First-principles data

At the r2SCAN level, Al1 Li1 N2 O3 Si2 (P63/mmc) shows a formation energy of -2.03 eV per atom.
According to r2SCAN, Re1 V2 (P42/mnm) has a calculated band gap of 0.00 eV.
At the HSE06 level, C12 Cu1 N12 Na11 O12 (C2) shows a calculated band gap of 4.45 eV.
According to r2SCAN, the (21-31) surface of Mo1 N3 Nb1 Ti1 (R3) has a surface energy of 3.08 J/m².
According to r2SCAN, CaMg3Ni2H8 (C2/c) has a formation energy of -0.35 eV per atom.
At the r2SCAN level, B3 Ba1 Na1 O6 (C2221) shows a density of 3.29 g/cm³, an energy above competing phases of 48 meV/atom and a cohesive energy of 6.21 eV/atom.
At the HSE06 level, Mg1 S2 Zn1 (Pna21) shows a volume of 21.3 Å³ per atom.
According to r2SCAN, the (10-2) surface of LaTa3N6 (P21/m) has a surface energy of 1.18 J/m².
According to r2SCAN+U, the (001) surface of Cu1 Mn3 O7 (P-1) (on: cation) has an adsorption energy of H2O on a metal or metalloid ion of -1.00 eV, an adsorption energy of NH3 on a metal or metalloid ion of -1.34 eV and an adsorption energy of H2O on a metal or metalloid ion less that of NH3 of 0.34 eV.
At the r2SCAN level, Gd13 O24 Sc3 (R-3) shows a volume of 15.0 Å³ per atom.
At the r2SCAN level, the (010) surface of In16 Pb1 S16 Se7 (P1) (remark: perhaps lowered by a distortion) shows a surface energy of 0.35 J/m².
At the a hybrid's calculation of manganese's light (HSE06 ΔSCF on r2SCAN+U's structure, scaled to measurement) level, Mg8 S1 Te7 (P-43m) (ion: Mn2+) shows an energy of Mn²⁺'s emission of 2.37 eV.
According to r2SCAN, NaY7Ag2Si6As4 (Cm) has a net magnetic moment of 0.00 μB per atom.
At the r2SCAN+U+rVV10 level, Cu3 Lu1 O6 (C2/m) shows a density of 6.65 g/cm³ and an energy above competing phases of 235 meV/atom.
At the r2SCAN level, O4 Pb1 Zr1 (P2/c) shows a bulk modulus of 151 GPa.
According to r2SCAN, the (10-10) surface of Cu1 Ge1 Lu3 S7 (P63) has a surface energy of 0.65 J/m².
According to r2SCAN, H2 Ni11 Ta3 Te2 (I4/mmm) (spin-unpolarized) has a formation energy of -0.21 eV per atom.
At the r2SCAN+rVV10 level, Ba5 Bi2 Te2 (R3) shows a net magnetic moment of 0.00 μB per atom.
At the r2SCAN+rVV10 level, Ni1 Sr1 (P63/mmc) shows a density of 4.32 g/cm³, an energy above competing phases of 8 meV/atom, a cohesive energy of 3.44 eV/atom and a states at Fermi level of 0.45 per eV per atom.
At the r2SCAN+U+rVV10 level, the (001) surface of Cu5 N1 O5 (P-1) shows an ionization potential of 5.14 eV.
According to r2SCAN+rVV10, Ge1 Rh1 Te1 (P21/c) has a bulk modulus of 122 GPa.
According to band alignment in G0W0 (on r2SCAN's bands), the (001) surface of F36 Na6 Nb5 Sb1 (P1) (remark: from the mean of two unlike faces) has an ionisation energy by G0W0 of 13.52 eV and an electron affinity by G0W0 at the most stable face of 3.29 eV.
According to a learned potential, on slabs that it relaxed and DFT didn't, KSc3Zr2N6 (P-3m1) (face: (0 1 4)) has a mean surface energy of the equilibrium shape, from slabs that a learned potential relaxed and DFT didn't of 1.27 J/m², a share of the equilibrium shape on its main form of face, from slabs that a learned potential relaxed and DFT didn't of 71 %, a flatness of the equilibrium shape, from slabs that a learned potential relaxed and DFT didn't of 1.63, an elongation of the equilibrium shape, from slabs that a learned potential relaxed and DFT didn't of 1, a sphericity of the equilibrium shape, from slabs that a learned potential relaxed and DFT didn't of 0.81 and a share of the equilibrium shape on {014}, from slabs that a learned potential relaxed and DFT didn't of 71 %.
At the optB86b-vdW level, Ga4 Sb3 Se4 (P312) shows a formation energy of -0.35 eV per atom.